yttrium ruthenium silicide YRuSi3 [I4mm, No. 107] by r2SCAN => mass density 5.38 g/cm3, energy relative to competing phases 34 meV/atom, cohesive energy Ec 5.58 eV/atom, electronic density of states at the Fermi level N(EF) 0.36 per eV per atom
intermetallic TlBi [Fm-3m, No. 225] by r2SCAN => formation enthalpy 0.18 eV/atom
palladium antimonide Pd3Sb [Fm-3m, No. 225] by r2SCAN => width of the energy window where the principal components of Re ε differ in sign 0.00 eV, CIELAB chroma 22, L* value 76, a* 5, b* component in CIE L*a*b* color space 22, minimum plasma energy over polarizations 7.22 eV
clinopyroxene zinc metasilicate [C2/c, No. 15] by HSE06 => calculated direct gap Eg^dir 5.71 eV
ScSeBr [Pmmn] by r2SCAN+D4, averaged at 300 K => average effective mass of holes 0.60 m₀
Cu2CdGeO4 [C222, No. 21] by HSE06 => calculated direct gap Eg^dir 1.83 eV, mass density 4.85 g/cm3, energy relative to competing phases 52 meV/atom
(NO2)BF4 [Cm, No. 8] by optB86b-vdW => cell volume per atom 12.2 Å³/atom [experiment: (NO2)BF4 (P21/c): volume 12.36 Å³/atom (100 K, diffraction)]
copper cobalt rhodium oxide Cu2CoRhO4 [C2/m, No. 12] by r2SCAN => mass density 6.83 g/cm3, energy relative to competing phases 14 meV/atom, cohesive energy Ec 4.61 eV/atom
magnesium phosphide (Mg3P2) [P-3m1, No. 164], temperature: 300, carriers: holes, doping: 19 by r2SCAN's bands with HSE06's correction to the gap (without spin-orbit coupling) => calculated Eg of the input bands 1.84 eV
lithium magnesium tantalum oxide LiMg2Ta3O10 [Amm2, No. 38] by HSE06 => net spin moment 0.00 μ_B/atom
lithium manganese zirconium bromide Li2MnZr2Br12 [P-31m, No. 162] by a learned potential, Reuss's bound at 300 K, on a structure that the potential relaxed and DFT didn't => Reuss bulk modulus at 300 K from a machine-learning interatomic potential 15.9 GPa
LiAl(CN2)2 [C2/m, No. 12] by HSE06 => net spin moment 0.00 μ_B/atom
intermetallic Li5GaSn2 [I-42d, No. 122] by r2SCAN => cell volume per atom 17.7 Å³/atom
TlGaNH [P3m1, No. 156] by HSE06+D3 => formation enthalpy -0.12 eV/atom
cadmium indium selenide (CdIn2Se4) [R-3m, No. 166] by HSE06+D3 => calculated direct gap Eg^dir 0.83 eV, mass density 5.82 g/cm3, energy relative to competing phases 42 meV/atom [experiment: CdIn2Se4 (P-42m): smallest direct gap 1.72 eV (photocurrent spectral response in a photoelectrochemical cell); CdIn2Se4 (tetragonal pseudocubic, P-42m): density 5.54 g/cm³]
intermetallic Zr2MoPd [P4/mmm, No. 123] by r2SCAN => cell volume per atom 18.6 Å³/atom
TlSn2Se2Cl [Pmn2_1, No. 31] by optB86b-vdW => formation enthalpy -0.67 eV/atom
bismuth oxyselenide (Bi2O2Se) [P-3, No. 147] by r2SCAN => static εr 87.1 [experiment: Bi2O2Se (I4/mmm): static permittivity 500 (single crystal, in the basal plane, infrared reflectivity fit)]
intermetallic Sr4Bi3 [I-43d, No. 220] by r2SCAN+rVV10 => net spin moment 0.00 μ_B/atom
delafossite CuCoO2 [R-3m] by r2SCAN => mass density 6.56 g/cm3, energy relative to competing phases -60 meV/atom, cohesive energy Ec 4.69 eV/atom
GaAsBr [P-3m1, No. 164] by r2SCAN+rVV10 => effective hole mass mh* along the direction of largest mass 4.31 m₀, splitting between the top two valence bands at the VBM 0.00 eV, smallest vertical gap to the next band up among states near the conduction band edge 0.53 eV, smallest energy separation to the next band among states near the valence band maximum 0.00 eV, energy separation between the CBM and the opposite-spin conduction band edge 0.00 eV, energy separation between the VBM and the opposite-spin valence band edge 0.00 eV
tantalum dihydride (TaH2) [Fm-3m, No. 225] by derived from r2SCAN and from Eliashberg theory (on PBEsol's linear response) => thermodynamic critical field Hc at 0 K 62 mT
stannite Cu2ZnSiTe4 by r2SCAN+rVV10 => mass density 5.80 g/cm3, energy relative to competing phases 9 meV/atom, cohesive energy Ec 3.30 eV/atom [experiment: density 5.77 g/cm³ (stannite, 300 K, X-ray)]
lithium tungstate (Li2WO4) [I-4, No. 82] by r2SCAN => ε_inf 2.70, lowest zone-center optical phonon frequency 198 cm^-1, highest zone-centre phonon wavenumber with the longitudinal-optical (LO) correction 941 cm^-1